Simulation summary

Formula, Symmetry, Case, Functional, Result, lab value
chalcopyrite CdGeAs2, I-42d, -, r2SCAN+rVV10, heat of formation -0.13 eV/atom, formation enthalpy -64.8 kJ/mol
AgYbGe, P-62m, -, vdW-DF-cx, heat of formation -0.56 eV/atom, -
defect chalcopyrite CdIn2Te4, I-4, on the r2SCAN+rVV10 structure, HSE06 with spin-orbit coupling, calculated lowest direct bandgap 1.36 eV, smallest direct gap 1.25 eV
alpha-ZrSi, Pnma, -, PBE0, atomic volume 17.5 Å3/atom, volume 17.41 Å³/atom (diffraction)